DFT results

CuTl3P2Te2 (P-4m2, no. 115); PET-MAD-S 1.6 (machine-learned potential); second-order elastic constant C44 29.00 GPa; Hill-averaged Poisson ratio 0.325; polycrystalline longitudinal sound velocity 3.296 km s⁻¹; polycrystalline shear wave velocity 1.679 km s⁻¹; elastic Debye temperature θD 181.2 K
FrZnI3 (P6_3/mmc, no. 194); r²SCAN; maximum phonon frequency at Γ (simulation cell) 148.7 cm⁻¹
ordered PbSnS0.5Se1.5 (Pmm2, no. 25); r2SCAN+SOC; volume per atom 27.9 A^3/atom
A-type Y2O3 (P-3m1, no. 164); PET-MAD-S 1.6 (machine-learned potential); κl,avg (300 K) 5.296 W/(m·K); lattice thermal conductivity perpendicular to the c axis at room temperature 5.284 W/(m·K); c-axis lattice thermal conductivity at room temperature 5.322 W/(m·K); mean κ_lat of the monoisotopic crystal at room temperature 5.299 W/(m·K); vs observed: Y2O3 (Ia-3): thermal conductivity 13.5 W/(m K) (approximate value), thermal conductivity 13.4 W/(m K) (single crystal, 298 K); Y2O3 (cubic, Ia-3): thermal conductivity 13.5 W/(m K) (single crystal, 300 K)
LiYSe2 (P4/mmm, no. 123); GGA-PBEsol (remark: without LO-TO splitting); highest optical phonon frequency at Γ 248 cm⁻¹
MgGdPtGe2 (I-4m2, no. 119); GGA-PBEsol; volume per atom 18.5 A^3/atom
NbCu2 (I4/mmm), on the lattice of NbNi2; r²SCAN; mean nearest-neighbor separation 2.517 angstrom; ⟨d⟩ from the Cu site to its 10 NNs 2.583 angstrom
BAl3P3As (Pm); optB88-vdW; E_f -0.43 eV atom⁻¹
Cu3AlGa2O6 (C2/m, no. 12); GW (G0W0 from r2SCAN); calculated VBM–CBM gap 2.71 eV
Ca3SeC3 (P-6m2, no. 187); PET-MAD-S 1.6+D3(BJ) (machine-learned potential); volume per atom 18.7 A^3/atom
A15 Mo3Ir, 2.5 GPa; GGA-PBEsol; lowest zone-center optical phonon frequency (negative if imaginary) 90.52 cm⁻¹
Hf2AlSi2 (Immm, no. 71), +1.6% (010) biaxial strain; SG4; D(E) averaged from about 0.2 eV below to about 0.2 eV above EF 0.417 states/eV per atom; energy difference ΔE with respect to the unstrained lattice 6.674 meV/atom; average of the two in-plane principal stresses (tension taken as positive) 3.926 GPa
L12 CrPt3, +2.25% (110) biaxial strain; HSE; D(E) averaged from about 0.2 eV below to about 0.2 eV above EF 0.649 states/eV per atom; spin polarization P close to the Fermi level 20.97 %; largest single-site spin moment (m_max) 3.423 Bohr magnetons; energy difference ΔE with respect to the unstrained lattice -9.096 meV/atom; average of the two in-plane principal stresses (tension taken as positive) 7.075 GPa; vs observed: unstrained CrPt3 (Pm-3m): ordered moment 2.88 μB (for Cr, polarized neutron diffraction)
MoB3 (R-3m, no. 166), +1.6% (0001) biaxial strain; HSE12s (remark: without LO-TO splitting); highest optical phonon frequency at Γ 930 cm⁻¹
In2GaTe3 (P-3m1, no. 164), -2% (0001) biaxial strain; GGA-PBEsol; average of the two in-plane principal stresses (tension taken as positive) -1.314 GPa
Ta4MoPd (P4/mmm, no. 123); r²SCAN; theoretical density 15.01 g cm⁻³; mean nearest-neighbor separation 2.796 angstrom; lattice constant a 3.242 angstrom; c 9.748 angstrom; ⟨d⟩ from the Ta site to its 14 NNs 2.998 angstrom